First-principles data

Hf3SSe2Te3 (P3m1) (-0.8% biaxial strain in the (0001) plane) was studied in rev-vdW-DF2, where its calculated band gap equals 0.00 eV.

MnGa4 (Im-3m) (+4.5% shear strain between [110] and [001]) was studied in HSE (remark: not the ground state), where its calculated band gap equals 0.00 eV. When unstrained MnGa4 (Im-3m) is measured, the band gap is 0 eV (a metal, no gap).

Within revTPSS, Y₆PbGe₃Si₄ (No. 1) is found to have a calculated band gap of 0.00 eV.

tetragonal PtS was studied in SOGGA, where its calculated band gap equals 0.51 eV. As measured, it has a band gap of 0.64 eV (tetragonal, B17, polycrystal, thermal gap, p-type).